compound; symmetry; case; theory; remark; result; experimental value
W2Se3Te; P3m1, #156; +1% biaxial strain in the (0001) plane; optB88-vdW; -; effective mass of electrons 0.48 m_0; -
PtNiSi2; Pmc21; -4.5% uniaxial strain along [001]; PBE; -; "D(E) averaged from about 0.2 eV below to about 0.2 eV above E_F 0.274 states/eV per atom; E(ε) − E(0) 20.99 meV/atom; σ_uniaxial (tensile > 0) -10.74 GPa"; -
RhAgCuIn; Pmmm, #47; -; SevenNet-0 (machine-learned potential); -; B_0 125 GPa; -
Li3YBr6; Fm-3m, #225; -; r²SCAN; -; ΔE_f -1.76 eV atom⁻¹; -
tetragonal perovskite PbTiO3; -; +1% biaxial strain in the (001) plane; r²SCANh; -; computed band gap 3.03 eV; -
HfVO4; Cmmm; -1.5% uniaxial strain along [001]; PBE+U; -; largest local spin magnetic moment μ_spin 1.039 μB; -
LaCo2B2; I4/mmm; +1.6% biaxial strain in the (001) plane; SevenNet-0 (machine-learned potential); -; "E(ε) − E(0) 5.448 meV/atom; mean biaxial stress (tension positive) 4.010 GPa"; -
InGa2AlO6; Cm; +0.8% biaxial strain in the (001) plane; PBEsol; -; cell volume per atom 11.3 A^3/atom; -
Sb2Se3; -; freestanding sheet, -2% biaxial strain in its plane; HSE06; -; electron affinity 4.18 eV; -
Hg2SSe; R-3m, #166; -; RPBE; -; "D(E) averaged from about 0.2 eV below to about 0.2 eV above E_F 0.429 states/eV per atom; average band velocity magnitude at E_F 5.357 10⁵ m/s"; -
AgNiO2; Cmcm, #63; -; LDA; -; net magnetization 0.00 μB/atom; -
Cr3Ru3P2; Pm, #6; on the lattice of Mo3Ru3P2; PBEsol; doubtful; net magnetization 0.02 μB/atom; -
Cs2InScBr6; Fm-3m; -; r²SCAN; -; "G_H 6.53 GPa; VRH Young's modulus 17.45 GPa; elastic stiffness constant C11 39.28 GPa; elastic stiffness constant C12 6.86 GPa; elastic stiffness constant C44 3.17 GPa"; -
W2CrO9; Cmmm, #65; -; PET-OMAD-S (machine-learned potential); -; "G_H 108.5 GPa; VRH Young's modulus 269.5 GPa; VRH Poisson's ratio 0.241; longitudinal acoustic velocity (polycrystalline average) 7.626 km/s; isotropic aggregate V_S 4.452 km/s; elastic-constant Debye temperature T_D 606.4 K"; -
ZnSe; P63mc, #186; -; r²SCAN; -; cell volume per atom 22.7 A^3/atom; ZnSe (F-43m): volume 22.76 Å³/atom (diffraction)
Ge2Bi2Te5; Cm, #8; -0.8% biaxial strain in the (001) plane; PET-OMat-S (machine-learned potential); -; cell volume per atom 33.8 A^3/atom; -
GeSiO4; C2221, #20; -; PBE; -; cell volume per atom 15.3 A^3/atom; -
Mn6IrPt; P-6m2, #187; +1% biaxial strain in the (0001) plane; r²SCAN; -; electronic DOS g(E_F) 0.843 states/eV per atom; -
ZrTaC2; P4/mmm, #123; -; PBE; without LO-TO splitting; highest-frequency Γ mode without LO–TO splitting 616 cm⁻¹; -
InGaP2; P3m1, #156; +5.4% shear strain between [1-100] and [11-20]; PET-OMat-S (machine-learned potential); -; "E(ε) − E(0) 7.463 meV/atom; shearing stress 1.937 GPa"; -
Ga2PSb; R3m; -; PBEsol; -; ΔE_f -0.18 eV atom⁻¹; -
h-BN; -; -; HSE06; -; computed E_g^dir 4.812 eV; BN (hexagonal (layered), P63/mmc): smallest direct gap 6.42 eV (film, 300 K, photocurrent excitation spectroscopy)
B2 InRh; -; -; PBEsol; without LO-TO splitting; highest-frequency Γ mode without LO–TO splitting 179 cm⁻¹; -
V6GaGe; Pm-3, #200; +1% biaxial strain in the (001) plane; PBEsol; -; net magnetization 0.00 μB/atom; -
NaLaRu2O6; Imm2, #44; -; r²SCAN; -; "D(E) averaged from about 0.2 eV below to about 0.2 eV above E_F 0.290 states/eV per atom; near-E_F spin polarization -99.13 %; largest local spin magnetic moment μ_spin 1.431 μB"; -
WMoSe2Te2; P-6m2; +0.5% biaxial strain in the (0001) plane; r²SCAN+D3(BJ); -; "E(ε) − E(0) 0.614 meV/atom; mean biaxial stress (tension positive) 0.947 GPa"; -
PtInSn; F-43m, #216; -; PBEsol; -; B_0 107 GPa; -
ScInYN3; P-3m1, #164; +1.5% biaxial strain in the (0001) plane; PBE; -; strain along the (0001) plane normal -0.744 %; -
Eu2SrWO6; I4/m, #87; -; PBE+U; -; largest local spin magnetic moment μ_spin 6.740 μB; -
Pt2SSe2Te; P3m1, #156; -; HSE06+D3(BJ)-ATM; -; computed band gap 0.00 eV; -
wurtzite GaN; P63mc; +2.4% biaxial strain in the (11-20) plane; Stillinger-Weber (force field); -; "E(ε) − E(0) 15.71 meV/atom; mean biaxial stress (tension positive) 9.013 GPa"; -
MnPtF6; R-3, #148; -; PBE; not the ground state; cell volume per atom 14.6 A^3/atom; volume 13.30 Å³/atom (diffraction)